Simulation summary

| compound | symmetry | case | functional | smallest vertical quasi-particle gap at the G₀W₀ level with an r²SCAN reference [eV] | energy of the minimum direct gap above E_g in r²SCAN-based G₀W₀ [eV] | measured |
|---|---|---|---|---|---|---|
| RbTlSe2 | I4/mcm, tetragonal | start: r²SCAN | G₀W₀@r2SCAN | 2.33 | 0.03 | - |
| CsYTe2 | P6_3/mmc, hexagonal | start: r²SCAN | G₀W₀@r2SCAN | 3.39 | 0.75 | - |
| SnP2Se6 | C2, monoclinic | - | G₀W₀@r2SCAN | 1.70 | 0.26 | - |
| Re3Se4Br | P-1, triclinic | start: r²SCAN | G₀W₀@r2SCAN | 2.03 | 0.21 | - |
| LaYGeBr2 | R3m | - | G₀W₀@r2SCAN | 1.06 | 0.24 | - |
| ZnIn2S4 | R3m, rhombohedral | start: r²SCAN | G₀W₀@r2SCAN | 1.35 | 0.00 | ZnIn2S4 (hexagonal, P63mc): band gap = 2.5 eV (powder, 300 K, UV-Vis diffuse reflectance) |
| SrCa5P4 | P-3m1 | start: r²SCAN | G₀W₀@r2SCAN | 3.11 | 0.32 | - |
| FrBaCl3 | I4/mcm | start: r²SCAN | G₀W₀@r2SCAN | 7.76 | 0.00 | - |
| LuOBr | Pmmn | - | G₀W₀@r2SCAN | 6.88 | 0.00 | - |
| YOBr | P4/nmm, tetragonal | - | G₀W₀@r2SCAN | 6.71 | 0.00 | - |
| Ba3In2P4 | Pnnm, orthorhombic | start: r²SCAN | G₀W₀@r2SCAN | 1.23 | 0.00 | - |
| Lu2NbO5(OH) | Pc, monoclinic | start: r²SCAN | G₀W₀@r2SCAN | 5.97 | 0.04 | - |
| InSCl | P2_1/m, monoclinic | - | G₀W₀@r2SCAN | 3.58 | 0.07 | - |
| Zr2Br3Cl | Cm, monoclinic | start: r²SCAN | G₀W₀@r2SCAN | 0.97 | 0.00 | - |
| K2ZnS2 | Ibam, orthorhombic | start: r²SCAN | G₀W₀@r2SCAN | 4.56 | 0.00 | band gap = 3.9 eV (powder, diffuse reflectance) |
| (AsCl4)(BCl4) | P-42m, tetragonal | start: r²SCAN | G₀W₀@r2SCAN | 3.91 | 0.05 | - |